DFT results

| Crystal | Space group | Case | Method | Remark | Result | expt. |
|---|---|---|---|---|---|---|
| YNi2P2 | I4/mmm | - | DFT-PBEsol | - | ρ_ph(300 K) in the ab plane 18.76 μΩ·cm; 300 K lattice-scattering resistivity along c 12.40 μΩ·cm; λ_ep 0.252; 300 K electron mean free path 10.67 nm | - |
| hcp Zn | P63/mmc | - | DFT-r2SCAN | - | ρ_ph(300 K) in the ab plane 5.545 μΩ·cm; 300 K lattice-scattering resistivity along c 4.896 μΩ·cm; λ_ep 0.356; 300 K electron mean free path 19.73 nm | resistivity = 5.9 μΩ cm (hexagonal, single crystal, in the basal plane, 298 K), resistivity = 6 μΩ cm (along c, heading says room temperature, text says near 0 C), electron–phonon coupling constant = 0.38 (by McMillan's formula, from measured Tc with mu* = 0.13) |
| TiTa2C3 | I4/mmm | - | DFT-PBEsol | - | ρ_ph(300 K) in the ab plane 14.74 μΩ·cm; 300 K lattice-scattering resistivity along c 14.13 μΩ·cm; λ_ep 0.546; 300 K electron mean free path 6.100 nm | - |
| ZrNbC2 | P4/mmm | 1 + 1 superlattice | DFT-PBEsol | - | ρ_ph(300 K) in the ab plane 23.32 μΩ·cm; 300 K lattice-scattering resistivity along c 16.43 μΩ·cm; λ_ep 0.632; 300 K electron mean free path 5.506 nm | Zr0.5Nb0.5C (alloy, Fm-3m): resistivity = 68 μΩ cm (before irradiation) |
| WGeSi | I4mm | - | DFT-r2SCAN | - | ρ_ph(300 K) in the ab plane 16.20 μΩ·cm; 300 K lattice-scattering resistivity along c 10.98 μΩ·cm; λ_ep 0.093; 300 K electron mean free path 37.99 nm | - |
| Ti2CN | P4/mmm | 1 + 1 superlattice | DFT-PBEsol | - | ρ_ph(300 K) in the ab plane 14.87 μΩ·cm; 300 K lattice-scattering resistivity along c 12.54 μΩ·cm; λ_ep 0.451; 300 K electron mean free path 7.313 nm | - |
| C15 ZrMo2 | - | -1.2% equibiaxial strain in (001) | DFT-PBEsol | - | ρ_ph(300 K) in the ab plane 12.89 μΩ·cm; 300 K lattice-scattering resistivity along c 12.23 μΩ·cm; λ_ep 0.294; 300 K electron mean free path 9.529 nm | - |
| D022 tantalum trialuminide | - | - | DFT-PBEsol | doubtful | ρ_ph(300 K) in the ab plane 24.33 μΩ·cm; 300 K lattice-scattering resistivity along c 22.45 μΩ·cm; λ_ep 0.121; 300 K electron mean free path 30.07 nm | resistivity = 141.9 μΩ cm |
| AlRu | P63/mmc | - | DFT-r2SCAN | - | ρ_ph(300 K) in the ab plane 22.54 μΩ·cm; 300 K lattice-scattering resistivity along c 1.720 μΩ·cm; λ_ep 0.338; 300 K electron mean free path 16.47 nm | AlRu (Pm-3m): resistivity = 14.3 μΩ cm (polycrystal, 300 K, van der Pauw) |
| TaWMo | I4mm | - | DFT-r2SCAN | - | ρ_ph(300 K) in the ab plane 3.737 μΩ·cm; 300 K lattice-scattering resistivity along c 4.734 μΩ·cm; λ_ep 0.168; 300 K electron mean free path 26.11 nm | - |
| MoP | P-6m2 | at 2 GPa | DFT-r2SCAN | - | ρ_ph(300 K) in the ab plane 12.13 μΩ·cm; 300 K lattice-scattering resistivity along c 8.821 μΩ·cm; λ_ep 0.276; 300 K electron mean free path 10.95 nm | - |
| shandite-type Ni3Sn2S2 | - | - | DFT-PBEsol | - | ρ_ph(300 K) in the ab plane 34.58 μΩ·cm; 300 K lattice-scattering resistivity along c 80.08 μΩ·cm; λ_ep 0.398; 300 K electron mean free path 5.850 nm | resistivity = 40 μΩ cm (polycrystal, 98% dense, 300 K, Linseis LSR3-800) |
| Nb2C (diniobium carbide) | P-3m1 | pressure: 3 GPa | DFT-PBEsol | doubtful | ρ_ph(300 K) in the ab plane 34.11 μΩ·cm; 300 K lattice-scattering resistivity along c 33.09 μΩ·cm; λ_ep 0.411; 300 K electron mean free path 7.175 nm | Nb2C (hcp, P63/mmc) at ambient pressure: resistivity = 65 μΩ cm (298 K) |
| Hf2CN | P-6m2 | - | DFT-PBEsol | - | ρ_ph(300 K) in the ab plane 30.01 μΩ·cm; 300 K lattice-scattering resistivity along c 17.72 μΩ·cm; λ_ep 0.396; 300 K electron mean free path 8.013 nm | - |
| ScAu2 | I4/mmm | - | DFT-r2SCAN | - | ρ_ph(300 K) in the ab plane 9.478 μΩ·cm; 300 K lattice-scattering resistivity along c 11.20 μΩ·cm; λ_ep 0.173; 300 K electron mean free path 16.93 nm | - |
| RuNi | P4/mmm | - | DFT-PBEsol | - | ρ_ph(300 K) in the ab plane 10.53 μΩ·cm; 300 K lattice-scattering resistivity along c 11.53 μΩ·cm; λ_ep 0.506; 300 K electron mean free path 4.486 nm | - |
| ordered Zr0.25Ti0.75N | P4/mmm | - | DFT-PBEsol | - | ρ_ph(300 K) in the ab plane 20.56 μΩ·cm; 300 K lattice-scattering resistivity along c 21.59 μΩ·cm; λ_ep 0.820; 300 K electron mean free path 3.471 nm | - |
| CaNi2P2 | I4/mmm | at the lattice parameters of YNi2P2 | DFT-PBEsol | - | ρ_ph(300 K) in the ab plane 16.10 μΩ·cm; 300 K lattice-scattering resistivity along c 7.773 μΩ·cm; λ_ep 0.241; 300 K electron mean free path 11.26 nm | - |
| delta′-NbN | P63/mmc | -1.2% biaxial strain in the (0001) plane | DFT-PBEsol | - | ρ_ph(300 K) in the ab plane 15.75 μΩ·cm; 300 K lattice-scattering resistivity along c 12.94 μΩ·cm; λ_ep 0.175; 300 K electron mean free path 16.46 nm | unstrained NbN (Fm-3m): electron–phonon coupling constant = 0.906 (by McMillan's formula); unstrained NbN (fcc, Fm-3m): resistivity = 78 μΩ cm; unstrained NbN (phase not stated): resistivity = 58 μΩ cm |
| hexagonal vanadium diboride | - | - | DFT-PBEsol | - | ρ_ph(300 K) in the ab plane 8.452 μΩ·cm; 300 K lattice-scattering resistivity along c 6.316 μΩ·cm; λ_ep 0.307; 300 K electron mean free path 9.870 nm | resistivity = 16 μΩ cm (AlB2 type, 293 K), resistivity = 23 μΩ cm (AlB2 type) |
| D022 TaGa3 | - | - | DFT-PBEsol | - | ρ_ph(300 K) in the ab plane 26.85 μΩ·cm; 300 K lattice-scattering resistivity along c 29.33 μΩ·cm; λ_ep 0.169; 300 K electron mean free path 17.30 nm | - |
| hcp magnesium | - | - | DFT-PBEsol | - | ρ_ph(300 K) in the ab plane 4.020 μΩ·cm; 300 K lattice-scattering resistivity along c 3.460 μΩ·cm; λ_ep 0.242; 300 K electron mean free path 25.97 nm | resistivity = 4.55 μΩ cm (hcp, single crystal, in the basal plane, 293 K), resistivity = 3.94 μΩ cm (single crystal, along c, 300 K), electron–phonon coupling constant = 0.35 (recommended thermodynamic lambda) |
| V (vanadium) | Im-3m | +1.5% strain along [001], no Poisson relaxation | DFT-r2SCAN | doubtful | ρ_ph(300 K) in the ab plane 31.68 μΩ·cm; 300 K lattice-scattering resistivity along c 32.09 μΩ·cm; λ_ep 1.901; 300 K electron mean free path 1.297 nm | unstrained V (Im-3m): resistivity = 20.4 μΩ cm (300 K), electron–phonon coupling constant = 0.6 (empirical, from tunnelling or Tc measurements); unstrained V (bcc, Im-3m): resistivity = 19.6 μΩ cm (293 K) |
| TaMo3 | P4/mmm | - | DFT-PBEsol | - | ρ_ph(300 K) in the ab plane 4.372 μΩ·cm; 300 K lattice-scattering resistivity along c 4.394 μΩ·cm; λ_ep 0.259; 300 K electron mean free path 18.60 nm | - |
| AlB2-type tantalum diboride | - | - | DFT-PBEsol | doubtful | ρ_ph(300 K) in the ab plane 9.556 μΩ·cm; 300 K lattice-scattering resistivity along c 9.463 μΩ·cm; λ_ep 0.865 | resistivity = 37 μΩ cm (hexagonal), resistivity = 14 μΩ cm |
| NiAs-type SnCu | P63/mmc | - | DFT-PBEsol | - | ρ_ph(300 K) in the ab plane 5.012 μΩ·cm; 300 K lattice-scattering resistivity along c 6.657 μΩ·cm; λ_ep 0.321; 300 K electron mean free path 17.02 nm | - |
| Pd (palladium) | - | +0.75% equibiaxial strain in (001) | DFT-r2SCAN | - | ρ_ph(300 K) in the ab plane 9.727 μΩ·cm; 300 K lattice-scattering resistivity along c 9.937 μΩ·cm; λ_ep 0.402; 300 K electron mean free path 7.639 nm | unstrained Pd (Fm-3m): resistivity = 11 μΩ cm (bulk value); unstrained Pd (fcc, Fm-3m): resistivity = 10.5 μΩ cm (273 K, conductivity) |
| Cu (copper) | - | +3% strain along [111], no Poisson relaxation | DFT-r2SCAN | - | ρ_ph(300 K) in the ab plane 1.840 μΩ·cm; 300 K lattice-scattering resistivity along c 1.941 μΩ·cm; λ_ep 0.136; 300 K electron mean free path 36.99 nm | unstrained Cu (Fm-3m): electron–phonon coupling constant = 0.08 (femtosecond pump-probe reflectivity); unstrained Cu (fcc, Fm-3m): resistivity = 1.7 μΩ cm (298 K), resistivity = 1.69 μΩ cm (298 K) |
| Y2C (diyttrium carbide) | R-3m | - | DFT-PBEsol | - | ρ_ph(300 K) in the ab plane 39.28 μΩ·cm; 300 K lattice-scattering resistivity along c 104.9 μΩ·cm; λ_ep 0.285; 300 K electron mean free path 4.110 nm | resistivity = 446 μΩ cm (293 K), resistivity = 217 μΩ cm (polycrystal, 300 K) |
| Al (aluminum) | - | -1% uniaxial deformation along [001] | DFT-PBEsol | - | ρ_ph(300 K) in the ab plane 2.298 μΩ·cm; 300 K lattice-scattering resistivity along c 2.320 μΩ·cm; λ_ep 0.402; 300 K electron mean free path 23.42 nm | unstrained Al (Fm-3m): resistivity = 2.65 μΩ cm (polycrystal, 293 K, handbook value), electron–phonon coupling constant = 0.4 (approximate); unstrained Al (fcc, Fm-3m): resistivity = 2.67 μΩ cm |
| luzonite (Cu3AsS4) | - | at the lattice parameters of Cu3SbS4 | DFT-PBEsol | doubtful | ρ_ph(300 K) in the ab plane 86.60 μΩ·cm; 300 K lattice-scattering resistivity along c 103.4 μΩ·cm; λ_ep 0.243; 300 K electron mean free path 6.323 nm | - |
| NbZrN2 | P-6m2 | - | DFT-PBEsol | - | ρ_ph(300 K) in the ab plane 31.94 μΩ·cm; 300 K lattice-scattering resistivity along c 15.50 μΩ·cm; λ_ep 0.432; 300 K electron mean free path 6.134 nm | - |